Simulation summary

formula, symmetry, system, functional, result, measured
Li10Pb2O7, "C2/m, No. 12", -, DFT (r2SCAN), ρ 4.68 g cm⁻³; decomposition energy (negative if stable) 24 meV/atom; cohesive energy 3.98 eV per atom, -
CsBaCrF6, "P63mc, No. 186", "gap: own, wavelength: 589, thickness: 500", "r2SCAN+U with independent particles and r2SCAN+U's gap, at 589 nm", index of refraction n for 589 nm light 1.63; birefringence Δn at 589 nm 0.012, -
K4HgP2, "R-3m, No. 166", -, r2SCAN+D3, ΔH_f -0.50 eV per atom, -
K5Ag3O4, "Fmm2, No. 42", -, hybrid DFT (HSE06), calculated bandgap 2.85 eV, -
Y4MgNi2Bi, "I4/mcm, No. 140", -, DFT (r2SCAN), highest magnetic moment on any atom 0.06 μB; saturation magnetization 0.07 T; unsigned degree of spin polarisation at E_F 6 %; energetic preference for ferromagnetism over the lowest-lying alternative ordering 7 meV per magnetic atom, -
ordered Sr0.5Ca0.5PSe3, "Pc, No. 7", -, r2SCAN with spin-orbit coupling, r2SCAN+SOC band gap 2.64 eV, -
Ti3Mn2Sn3, "Cmcm, No. 63", -, DFT (r2SCAN), ΔH_f -0.21 eV per atom, -
TiVC2, I41/amd, -, DFT (r2SCAN), ρ 5.38 g cm⁻³; decomposition energy (negative if stable) 38 meV/atom; cohesive energy 6.90 eV per atom; total density of states (TDOS) at E_F 0.31 per eV per atom, -
EuPtCd2, "Cmcm, No. 63", -, DFT (r2SCAN), ΔH_f -0.66 eV per atom, -
LiBe2GaS4, "Pc, No. 7", -, DFT-PBE, ΔH_f -1.03 eV per atom, -
CaRhTe, "P63/mmc, No. 194", -, DFT-PBE, volume 24.3 Å³ per atom, -
CeIn, "Pm-3m, No. 221", -, DFT (r2SCAN), volume 29.3 Å³ per atom, -
NaFe3TiO7, "C2, No. 5", -, r2SCAN+U, calculated E_g (direct) 2.97 eV, -
triiron tetraselenide (Fe3Se4), "Pmm2, No. 25", -, DFT-PBE, highest magnetic moment on any atom 2.20 μB; saturation magnetization 0.00 T; unsigned degree of spin polarisation at E_F 0.0 %, "Fe3Se4 (monoclinic Cr3S4 type, C2/m): ordered moment 2.89 μB (powder, for Fe, 4.2 K, neutron diffraction); Fe3Se4 (monoclinic, NiAs type with ordered vacancies, C2/m): saturation magnetisation 0.101 T (single crystal, 90 K, torque)"
BaCoTeO6, "P312, No. 149", "double counting: following, kelvin: 600", "PBEsol+DMFT at 600 K, paramagnetic", largest persistent on-site moment along one axis in the paramagnetic DMFT solution 1.0 μB; maximum DMFT instantaneous local moment √⟨m_z²⟩ 1.55 μB, -
LiSrVO4, P21/c, -, DFT (r2SCAN), calculated bandgap 4.27 eV, -